Calculated properties

MnFePtNi3 (P4mm) by HSE06 (remark: doubtful: it includes the strain energy of another functional's geometry) => energy of formation -0.2 eV/atom
ordered In0.75Ga0.25Se, atomically thin sheet by PBEsol (remark: doubtful) => electron affinity 4.4 eV
CdAlSbSe (R3m), (11-20) surface, 6.5 Å film by mBEEF => electron affinity 4.3 eV
K5PdO2Br (P4/mmm), Sr substituting for K (10-fold site), 1 in 20 by r²SCAN => substitution energy -0.5 eV
Ga3PAs2 (C2), (100) surface, d_slab = 11.8 Å by HSE06 => computed band gap 1.6 eV
Cd3Al2GaAs3Se3 (Cm) by r²SCAN => transverse speed of sound in a polycrystal 2.380 km/s, elastic Debye temperature 269.1 K
CoGa2 (Fddd) by HSE06 => density of states within about 0.4 eV of the Fermi level 0.346 states/eV per atom
Au4Cu (I4/m), (100) surface, d_slab = 9.6 Å by PBEsol => surface energy 1.4 J/m2; vs measured: Cu0.2Au0.8 (alloy): mean surface energy 1.14 J/m² (1123 K)
Co5Pd3 (I4/mmm), Zn substituting for Co (next to 8 Co and 4 Pd), 1 in 20 by LDA (remark: doubtful: it includes the strain energy of another functional's geometry) => substitution energy -0.7 eV
CaPtGa2 (Cmcm), (001) surface, d_slab = 6.9 Å by r²SCAN => work function 4.0 eV
wolframite-type InVO4, silver dopant on an indium site (Ag_In), substituted fraction x = 1/4 by r²SCAN => lattice constant a 4.737 Å, lattice constant b 5.692 Å, lattice constant c 4.919 Å, mean distance from the doped site to its 6 nearest neighbours 2.179 Å, change in volume per atom 0.541 %
ordered MoS0.5Se1.5, tellurium dopant on a selenium site (Te_Se) (site 2 of 3) in a sheet, substituted fraction x = 1/18 by r²SCAN (remark: doubtful) => electron affinity 4.3 eV
MnAlSi (P4/nmm), (100) surface, d_slab = 9.5 Å by PBEsol => net moment 0.6 μB/atom
MgCo4Ga3 (R-3m) by PBEsol => elastic constant C33 343.6 GPa, elastic constant C44 85.78 GPa, Poisson's ratio (Hill average) 0.264, longitudinal speed of sound in a polycrystal 6.076 km/s, transverse speed of sound in a polycrystal 3.441 km/s, elastic Debye temperature 501.5 K
ordered In0.875Ga0.125P0.5As0.5 (R3m), neutral phosphorus vacancy defect (Vac_P) (site 1 of 4), 48-atom cell, chemical potentials of the pure elements by PBEsol => defect formation energy 2.5 eV
SnGe11 (P31m), neutral antisite tin on the germanium sublattice (Sn_Ge) (site 1 of 5), 36 atoms per supercell by HSE06 => computed gap between filled and empty levels 0.170 eV
CaRuSn (P4/nmm), (100) surface, 13.5 Å film by PBEsol => work function 3.6 eV
ordered Mg0.4Cd0.6S (R-3m), aluminum dopant on a cadmium site (Al_Cd) (site 2 of 2), substituted fraction x = 1/9 by PBEsol (remark: doubtful) => substitution energy -0.5 eV
Y2I3 (C2/m) by HSEsol => computed widest gap near the Fermi level 0.914 eV, computed gap between filled and empty levels 0.914 eV
PtNi3GeSi3 (R3), aluminum dopant on a germanium site (Al_Ge), substituted fraction x = 1/4 by SevenNet-l3i5 (machine-learned potential) (remark: doubtful: it relaxed to a cell whose proportions differ from the given one's by over 8%) => substitution energy -1.2 eV
CdPbSn2Be2Se6 (Pm) by PET-OMat-S (machine-learned potential) => transverse speed of sound in a polycrystal 1.447 km/s, elastic Debye temperature 160.3 K
VO2 (I4_1/amd) by r²SCAN => lattice constant a 3.776 Å, lattice constant c 9.105 Å, density 4.244 g/cm³, mean distance to the nearest neighbour 1.897 Å, mean distance from V to its 6 nearest neighbours 1.916 Å; vs measured: VO2 (monoclinic, P21/c): density 4.65 g/cm³ (X-ray density)
CsK2Au2 (Cmc2_1), (100) surface, d_slab = 7.7 Å by HSE12s => computed band gap 0.0 eV
In3P2Sb (Cm) by MS-PBEl (remark: doubtful: it includes the strain energy of another functional's geometry) => energy of formation -0.1 eV/atom
LaCuRhGe2 (I-4m2) by PBEsol => volume 18 Å³/atom
CoPd2 (C2/m), (100) surface, d_slab = 9.7 Å by PBEsol => net moment 0.9 μB/atom
BaSF (C2/m), (100) surface, 8.8 Å film by HSE06 => computed band gap 2.8 eV; vs measured: bulk BaSF (C2/m): band gap 2.7 eV (optical reflectance)
Ni2GaGe2 (Pmmn), (010) surface, 8.2 Å film by PBEsol => computed band gap 0.0 eV
Pt4In, (100) slab, roughly 9 Å in thickness, corresponding to a {310} face of the cubic parent by PBEsol => density of states within about 0.2 eV of the Fermi level 0.910 states/eV per atom
BaSrMg2Si2 (P4mm), neutral Si vacancy (site 2 of 2), 24-atom cell by MS1 => density of states within about 0.4 eV of the Fermi level 0.341 states/eV per atom
Pt2Cu (Pnma), (001) surface, d_slab = 8.1 Å by r2SCAN+SOC => work function 5.1 eV
Ag2MnAlS4 (I-4), neutral silver vacancy defect (Vac_Ag) (site 1 of 2), 32 atoms per supercell by MS-PBEl => spin polarisation near the Fermi level 90.11 %, net spin moment of the cell 15 μB, largest spin moment on one atom 4.068 μB